crystal  space group  case  measured  method  remark  V/N [Å³/atom]
ordered Pd2Ge0.5Si0.5  #12  under biaxial strain of -3.6% in the (001) plane  -  MACE-MPA-0 (machine-learned potential)  doubtful  15.8
VTiSi4  #38  -  -  DFT (PBEsol)  -  13.3
NiCuSeTe  #160  -  -  PET-MAD-S 1.6 (machine-learned potential)  -  17.9
Nb2TaP3  #139  P = 12 GPa  -  CHGNet 0.3.0 (machine-learned potential)  -  15.0
In2SbI  #186  under biaxial strain of +2% in the (0001) plane  -  PBE+D3(BJ)  -  41.1
Cd6TeS3Se2  #8  under biaxial strain of +0.5% in the (001) plane  -  Stillinger-Weber (force field)  -  27.3
Ti2ZrN3  #164  P = 5 GPa  -  DFT (PBEsol)  -  10.0
ordered InP0.25As0.75  #38  -  -  DFT-LDA  -  26.5
trigonal GST-147  -  under biaxial strain of -2% in the (0001) plane  -  rVV10  -  32.5
TiHfPb2O6  #99  -  -  DFT (PBE)  -  13.8
cubic titania  #225  -  TiO2 (P42/mnm): volume 10.38 Å³/atom (diffraction)  PET-OMat-S (machine-learned potential)  -  9.4
SnSi5Ge6  #156  -  -  DFT (PBE)  -  23.1
AlGa4In2P7  #44  -  -  GFN1-xTB (tight binding)  -  23.1
Ag3Cd2Eu  #65  -  -  SevenNet-0 (machine-learned potential)  -  23.4
tetragonal strontium titanium oxide  -  under biaxial strain of -2% in the (001) plane  unstrained SrTiO3 (I4/mcm): volume 11.84 Å³/atom (diffraction)  MACE-MPA-0+D3(BJ) (machine-learned potential)  -  11.7
HgCdSSe  #156  -  -  Stillinger-Weber (force field)  -  26.4
Co2SrCO  #69  -  -  DFT (PBE)  -  15.8
CrMo2Ta3N6  #12  under biaxial strain of -0.75% in the (001) plane  -  PET-OMat-S (machine-learned potential)  -  10.1
In4Mn  #229  -  -  DFT (PBE)  -  24.2
Ba2ZrTiO6  Pmm2  at 9 GPa  -  MACE-MPA-0 (machine-learned potential)  -  13.7
black arsenic  -  P = 1 GPa  As (Cmce) at ambient pressure: volume 22.13 Å³/atom (diffraction)  r²SCAN+rVV10  doubtful: it relaxed to a cell whose proportions differ from the given one's by over 8%  22.8
GaIn3Sc3N7  #160  -  -  PET-OMAD-S (machine-learned potential)  -  11.5
MoSSe  #187  +1% axial strain in the [0001] direction  -  PBE+D3(BJ)  -  18.6
Nb6Co16Ge7  Fm-3m  -  -  DFT (PBE)  -  12.7
gamma-Ge3N4  Fd-3m  -  -  revTPSS  -  10.2
In5NP3As  Cc  Cc order with 42% unlike pairs  -  DFT (PBE)  -  24.6
Al4Sb3As  P-43m  -  -  DFT (PBEsol)  -  27.5
SnTi2Sr3O9  #123  under biaxial strain of +3% in the (001) plane  -  SevenNet-l3i5 (machine-learned potential)  -  13.4
Al3Pt2Nb  #26  -  -  PET-OMat-S (machine-learned potential)  -  15.7
CrPt2CoO4  C2/m  -0.75% biaxial strain in the (001) plane  -  DFT (PBEsol)  -  10.4
TaWCN  #6  under biaxial strain of +1.5% in the (001) plane  -  DFT (PBEsol)  -  10.8
cubic barium titanium oxide  -  under biaxial strain of -3% in the (110) plane  unstrained BaTiO3 (Pm-3m): volume 12.86 Å³/atom (diffraction)  SevenNet-0 (machine-learned potential)  -  12.6